Computed values

- ordered Hf0.2Zr0.8O2 (space group I4/m), Nb dopant on a Hf site, site fraction 1/4: WC computed widest gap near the Fermi level 2.474 eV, computed gap between filled and empty levels 0.000 eV
- SnGe2C3(0 1 0) (space group Imm2), slab thickness 15.0 Å, H-passivated: GGA-PBE computed band gap 1.6 eV
- Mg6SeSTe4 (space group C2/m): GGA-PBEsol lattice constant a 7.001 Å, lattice constant b 12.18 Å, lattice constant c 6.998 Å
- MnCoB4 (space group Pmm2), (110) surface, 4.7 Å film: LDA density of states within about 0.2 eV of the Fermi level 0.557 states/eV per atom
- GeSb2Se4 (space group R3m), two-dimensional structure, number of layers: 1: HSE (remark: doubtful) electron affinity 4.7 eV
- ordered CdSe0.5Te0.5(1 0 0) (space group Pmn21), 8.9 Å slab: PBE0@PBE computed band gap 2.9 eV
- RbBr, (001)-cut slab, about 10 Å thick, with silver in place of the outermost rubidium: HSE electron affinity 4.9 eV
- ZnSe(1 1 0), 12.0 Å slab: revPBE+D3(BJ) ionization energy 5.6 eV; vs experiment: ionisation energy 6.82 eV ((110) face, photothreshold)
- β-Ge3N4(0001) (space group P63/m), 6.2 Å slab: r²SCAN surface energy 2.2 J/m²
- zinc-blende MgO(1 1 0), 6.4 Å slab: HSE06@PBE ionization energy 6.9 eV; vs experiment: MgO (Fm-3m): ionisation energy 6.7 eV (MIES)
- ZrNCl, Br dopant on a Cl site in a sheet, site fraction 1/8: r²SCAN ionization energy 6.7 eV
- GaAl3As3Sb (space group Cm), (010) surface, 6.1 Å film: LDA electron affinity 5.2 eV
- chalcopyrite MgSiN2(1 1 0), 14.7 Å slab: HSE06@PBE computed smallest direct gap 4.253 eV; vs experiment: MgSiN2 (Pna21): smallest direct gap 6.35 eV (film, optical transmittance)
- ordered Mg0.6Zn0.4O (space group R-3m), neutral Zn monovacancy, calculated in a cell of 40 atoms: GGA-PBE net spin moment of the cell 1.965 μB, largest spin moment on one atom 0.192 μB
- TaWN2(11-20) (space group P3m1), 7.6 Å slab: r²SCAN density of states within about 0.2 eV of the Fermi level 0.361 states/eV per atom
- Al5GaAs6(10-10) (space group P31m), 12.1 Å slab: GGA-PBEsol computed band gap 1.3 eV
- D022 VPd3 (space group I4/mmm): CHGNet 0.3.0 (machine-learned potential) volume 15 Å³ per atom; vs experiment: volume 14.34 Å³/atom (diffraction)
- Mo3ReS4Se4 (space group Pm), Br dopant on a S site (site 2 of 4), x_Br = 12.5%: LDA density of states within about 0.4 eV of the Fermi level 0.195 states/eV per atom
- Ca4In2N (space group I41/amd), Se dopant on a N site, site fraction 1/4: r²SCAN density of states within about 0.4 eV of the Fermi level 0.241 states/eV per atom
- ordered W0.125Mo0.875N (space group Pmm2): GGA-PBEsol density of states within about 0.4 eV of the Fermi level 0.404 states/eV per atom
- YAl3N4 (space group Pmmm): HSEsol computed band gap 2.7 eV
- YGe2SbTe5 (space group P3m1), Zn dopant on a Sb site, site fraction 1/4: rev-vdW-DF2 (remark: doubtful) substitution energy 0.1 eV
- SnPtTe4(1 0 0) (space group C2/m), 10.9 Å slab: GGA-PBEsol work function 4.6 eV
- InGa2Se2S, two-dimensional structure: PBE+D3(BJ) ionization energy 5.8 eV